Simulation summary

| formula | symmetry | system | functional | average volume per atom [Å^3/atom] | measured |
|---|---|---|---|---|---|
| Ni3In4Sn | P4mm | +0.75% uniaxial strain along [110] | r²SCAN | 18.2 | - |
| orthorhombic Pd$_{2}$Bi | Cmc2$_{1}$, no. 36 | - | r²SCAN | 19.0 | - |
| monoclinic LiCrS$_{2}$ | C2/m, no. 12 | pressure: 3 GPa | PBEsol | 14.4 | LiCrS2 (P-3m1) at ambient pressure: volume 15.57 Å³/atom (diffraction) |
| triclinic C$_{4}$H$_{12}$Br$_{6}$O$_{4}$Ta$_{2}$ | P$\bar{1}$, no. 2 | pressure: 1.5 GPa | rVV10 | 13.5 | C4H12Br6O4Ta2 (P-1) at ambient pressure: volume 14.38 Å³/atom (100 K, diffraction) |
| Al2Ga2PAs3 | F-43m | - | SCAN0 | 21.8 | - |
| monoclinic Ti$_{2}$Mo$_{5}$ | C2/m, no. 12 | - | r²SCAN | 15.7 | - |
| hexagonal Y$_{3}$Rh$_{2}$ZnIn$_{3}$ | P$\bar{6}$2m, no. 189 | - | PBEsol | 20.7 | - |
| Ti2SiCrC4 | P3m1 | - | r²SCAN | 11.9 | - |
| orthorhombic molybdenum mononitride (MoN) | Pnma, no. 62 | - | MS2 | 10.0 | MoN (P63mc): volume 10.01 Å³/atom (diffraction) |
| rhombohedral Pb$_{4}$Sn$_{3}$Te$_{7}$ | R3m, no. 160 | under biaxial strain of -3.6% in the (0001) plane | r²SCAN | 32.6 | - |
| HP1-silicon(IV) sulfide | - | -1.2% uniaxial deformation along [001] | rev-vdW-DF2 | 22.5 | unstrained SiS2 (I-42d): volume 21.34 Å³/atom (diffraction) |
| orthorhombic La$_{2}$Rh$_{2}$PdSn$_{3}$ | Amm2, no. 38 | under biaxial strain of +2% in the (001) plane | PBEsol | 23.2 | - |
| orthorhombic elemental selenium (Se) | Cmme, no. 67 | - | LDA | 26.5 | Se (P21/c): volume 28.47 Å³/atom (173 K, diffraction) |
| tetragonal tantalum monophosphide (TaP) | I4$_{1}$md, no. 109 | +1.6% uniaxial deformation along [110] | r²SCAN | 15.9 | - |
| SrNa2S2 | I4/mmm | - | PBEsol | 22.5 | - |
| cubic Rh$_{7}$Al | Fm$\bar{3}$m, no. 225 | under biaxial strain of -2.25% in the (001) plane | PET-MAD-S 1.6 (machine-learned potential) | 13.3 | - |
| ScRh2CoB | P4/mmm | - | PBEsol | 12.8 | - |
| hexagonal CaCu | P6$_{3}$/mmc, no. 194 | - | HSE06 | 27.6 | - |
| monoclinic Sn$_{4}$Ge$_{2}$Se$_{3}$Te$_{3}$ | P2/m, no. 10 | under biaxial strain of +0.5% in the (001) plane | PET-MAD-S 1.6 (machine-learned potential) | 28.2 | - |
| monoclinic CoRu$_{5}$Sn$_{6}$ | C2/m, no. 12 | - | HISS | 19.2 | - |
| C10H10Cl2HgN6O2 | P-1 | - | r2SCAN+rVV10+SOC | 10.7 | volume 11.54 Å³/atom (298 K, diffraction) |
| tetragonal Ta$_{4}$Ir$_{5}$P$_{5}$ | I$\bar{4}$, no. 82 | - | HSE06 | 17.7 | - |
| hexagonal NaRbLa$_{2}$O$_{4}$ | P$\bar{6}$m2, no. 187 | - | PBEsol | 17.8 | - |
| Pb2Zn2SeTe3 | P3m1 | - | PBEsol | 33.9 | - |